Simulation summary

WO₃ (Pm-3m), -1.5% strain applied along the [111] axis by PET-MAD-S 1.6 (machine-learned potential) → frequency of the lowest Γ-point optical mode (negative values denote imaginary frequencies) -246.7 cm^-1
HfZrTi2O8 (Cm), -3% uniaxial strain along [010], other dimensions held by HSE06 → calculated minimum direct energy gap 5.195 eV
W₃GeSi₅ (Fmm2), under uniaxial strain of -3% in the [001] direction, other dimensions fixed by LAK (remark: doubtful) → density of states N(E) averaged over approximately EF ± 0.2 eV 0.065 states/eV per atom
MgZn₂O₃ (I-4m2), -0.5% (100) biaxial strain by rigid-ion Morse (force field) → V/N 11.7 Å3/atom
4H-CdI2 (P63mc) by LDA → Hill-averaged shear modulus GH 11.07 GPa, isotropic Young's modulus in the Voigt–Reuss–Hill (VRH) scheme 28.39 GPa, relative energy vs. the R-3m polymorph -0.01 meV/atom; vs expt.: CdI2 (CdI2 type, P-3m1): shear modulus = 8.51 GPa (298 K, Hill average of single-crystal elastic constants, Brillouin scattering)
Al₂Co (P-3m1) by PBEsol → enthalpy of formation -0.25 eV per atom
PbSnSeTe (P4/mmm), +1.5% biaxial strain in the (001) plane by PBE → length of lattice vector a 4.549 Å, length of lattice vector c 6.289 Å, ρ 6.794 g/cm3, ⟨dNN⟩ 3.144 Å, shortest Te nearest-neighbour distance 3.144 Å, maximum distance from Te to its first-shell neighbors 3.217 Å
rock salt RbF (Fm-3m), -3% (110) biaxial strain by PBE → ρ 3.796 g/cm3, ⟨dNN⟩ 2.785 Å, shortest Rb nearest-neighbour distance 2.785 Å, maximum distance from Rb to its first-shell neighbors 2.866 Å, out-of-plane strain normal to (110) 2.559 %; vs expt.: unstrained RbF (rock salt, Fm-3m): density = 3.843 g/cm³ (300 K, X-ray density)
Ce₂AsO₂ (I4/mmm) by SevenNet-0 (machine-learned potential) → bulk modulus B 82 GPa
BaSrBi₄O₁₂ (P2/m) by MACE-MPA-0 (machine-learned potential) → frequency of the lowest Γ-point optical mode (negative values denote imaginary frequencies) 41.95 cm^-1
BaAgAs (P6₃/mmc), +3% (10-10) biaxial strain by vdW-DF-C09 → calculated energy band gap 0.00 eV
TaSTe (P-6m2) by PBE+D3(BJ) → ρ 8.769 g/cm3, ⟨dNN⟩ 2.641 Å, length of lattice vector a 3.375 Å, length of lattice vector c 13.08 Å, average nearest-neighbor distance at the 6-coordinate Ta site 2.641 Å
Cd₃F₂Br₂Cl₂ (Fmmm) by HSE06@PBE → calculated minimum direct energy gap 3.547 eV
CaSrSn₂O₆ (P4/mmm) by r2SCAN → calculated energy band gap 2.30 eV
Ba₂Ni₅Ge₄ (C2/m), +0.8% (010) biaxial strain by PET-OMat-S (machine-learned potential) → strain energy Es 1.157 meV/atom, mean in-plane stress σ∥ (positive = tensile) 1.119 GPa
As₄P₃Cl₃ (Pc), +2.25% (001) biaxial strain by PBE+D3(BJ) → electron effective mass 0.53 mₑ
FeCoNi₂ (Pmmm) by PBEsol (remark: doubtful) → density of states N(E) averaged over approximately EF ± 0.2 eV 0.864 states/eV per atom, average Fermi velocity 2.860 10⁵ m/s
BaMn₂Bi₂ (I4/mmm) by r2SCAN → maximum local spin moment 4.107 μ_B; vs expt.: ordered moment = 3.83 μB (for Mn, at 4 K, by neutron diffraction, on a single crystal)
WMoO6 (P4mm), at 1.5 GPa by PBE → V/N 14.2 Å3/atom
AlBNP (Cm) by rev-vdW-DF2 → enthalpy of formation -0.44 eV per atom
InAsAlN₃ (P2₁) by PBE (remark: doubtful) → electron effective mass 0.59 mₑ
CaCO₃ (Pnma), -2% strain applied along the [001] axis by PBE → strain energy Es 0.728 meV/atom, σ (uniaxial, tension positive) -0.756 GPa
Na4CuTl3 (P-4m2) by PBEsol → frequency of the lowest Γ-point optical mode (negative values denote imaginary frequencies) 33.31 cm^-1
HfZrCN (P3m1) by PET-MAD-S 1.6 (machine-learned potential) (remark: without LO-TO splitting) → top zone-centre optical mode 689 cm^-1
BaAl₂ZrO₆ (R32) by B3LYP → calculated minimum direct energy gap 4.900 eV
MgLaLuSe₄ (I4mm) by r2SCAN+rVV10 → electron effective mass 0.61 mₑ
LiC (Immm) by AM05 → V/N 11.7 Å3/atom; vs expt.: volume = 11.99 Å³/atom (diffraction)
RuCuAl₄ (P4/mmm), at 2.5 GPa by PET-OMat-S (machine-learned potential) → V/N 16.4 Å3/atom
CaMn₂SbBi (P3m1), +1.6% strain applied along the [11-20] axis by LDA → length of lattice vector a 4.240 Å, length of lattice vector c 7.475 Å, ρ 6.788 g/cm3, ⟨dNN⟩ 2.665 Å, shortest Ca nearest-neighbour distance 3.087 Å, maximum distance from Ca to its first-shell neighbors 3.158 Å
CoNiSn4 (R-3m) by r2SCAN+rVV10 (remark: doubtful: it includes the strain energy of another functional's geometry) → enthalpy of formation -0.10 eV per atom
Sn₂S₃Se (P3m1), -3.6% (0001) biaxial strain, out-of-plane dimension fixed by PBE+D3(BJ) → calculated minimum direct energy gap 0.939 eV
AlIn₂GaO₆ (R3) by PBE → electron effective mass 0.21 mₑ